Simulation summary

crystal, symmetry, measured, method, remark, result
orthorhombic ordered Mg0.5Zn0.5O, Cmmm, "Mg0.5Zn0.5O (alloy, P63mc): band gap 4.5 eV (film)", DSH, -, calculated smallest direct gap 5.275 eV
LaTi2Si4, I4/mmm, -, HSE06 hybrid DFT, doubtful: it includes the strain energy of another functional's geometry, formation energy -0.54 eV/atom